CaHgI2 in R-3m, +4.5% biaxial strain in the (11-20) plane, other dimensions held
functional: r²SCAN0
calculated min. direct gap: 5.330 eV

PtSBr₂ in P2₁/m
functional: HISS
calculated min. direct gap: 2.609 eV

AlGa₃BP₅ in R3m
functional: HSE
calculated min. direct gap: 1.561 eV
hole effective mass (harmonic mean over directions): 0.261 m_e

AlGaIn₃Sb₅ in R3m, shear strain of +4.5% between the [0001] and [1-100] directions
functional: HSE
calculated min. direct gap: 0.274 eV
strain-induced change in total energy: 4.844 meV atom⁻¹
shear stress component: 1.053 GPa

GaBNP in Pmc2₁, uniaxial strain ε = -2.4% along [100]
functional: HSE
calculated min. direct gap: 1.440 eV

CsIO₃ (caesium iodate) in R3m, in the unit cell of RbIO₃
functional: HSE
remark: doubtful: two programs disagree under PBEsol
calculated min. direct gap: 4.100 eV
measured: unstrained CsIO3 (R3m): band gap 4.2 eV (powder)

Hg₃BeTe₄ in P-4m2
functional: N12-SX
calculated min. direct gap: 0.519 eV

Hg₂Cd₃MgS₆ in P3m1, uniaxial strain ε = -0.8% along [11-20]
functional: r²SCAN
calculated min. direct gap: 0.772 eV

TiCdCu₂S₄ in I-42m
functional: HSE
calculated min. direct gap: 1.858 eV

PtPbF6 in R-3, on the lattice of NiPbF6
functional: LDA
calculated min. direct gap: 2.308 eV

zircon-type scandium orthovanadate, P = 6 GPa
functional: MS-PBEl
calculated min. direct gap: 2.971 eV
measured: ScVO4 (I41/amd) at ambient pressure: optical gap 3.49 eV (77 K, lowest band of the luminescence excitation spectrum)

cubic gallium(III) arsenide, shear strain of +4.5% between the [001] and [110] directions
functional: HSE
calculated min. direct gap: 1.063 eV
strain-induced change in total energy: 8.634 meV atom⁻¹
shear stress component: 2.678 GPa
measured: unstrained GaAs (zincblende, F-43m): band gap 1.43 eV

LiInP in P-3m1
functional: B1WC
calculated min. direct gap: 1.474 eV

PbGeSi₄ in Imm2
functional: MN12-SX
calculated min. direct gap: 0.496 eV

ordered AlP₀.₈As₀.₂ in Imm2
functional: optB88-vdW
calculated min. direct gap: 1.523 eV

In5AlP4As2 in P3m1
functional: LDA
calculated min. direct gap: 0.238 eV

Ga₂MgSiSb₄ in I-42m
functional: HSE
calculated min. direct gap: 0.866 eV

Ga₂InP₃ in P3m1
functional: r²SCAN
calculated min. direct gap: 1.401 eV

Na₂GeMoN₄ in I-4, +1.6% strain along [001], no Poisson relaxation
functional: M06
calculated min. direct gap: 3.937 eV

LuInO3 in Imma
functional: GGA-PBEsol
calculated min. direct gap: 1.813 eV

CdCu₂SiSeTe₃ in Cm, uniaxial strain ε = -1% along [100]
functional: TASK
calculated min. direct gap: 1.214 eV

ordered Mg₀.₂₅Zn₀.₇₅Te in P3m1
functional: HSE
calculated min. direct gap: 2.263 eV
measured: Mg0.25Zn0.75Te (alloy, F-43m): band gap 2.4 eV (UV-vis-NIR transmittance)

PtAgNaF₆ in P312
functional: r²SCAN+D3(BJ)-ATM
calculated min. direct gap: 2.254 eV

ZnCdMg₂Te₄ in Pmm2, shear strain of +1.12% between the [010] and [100] directions
functional: MN12-SX
calculated min. direct gap: 2.349 eV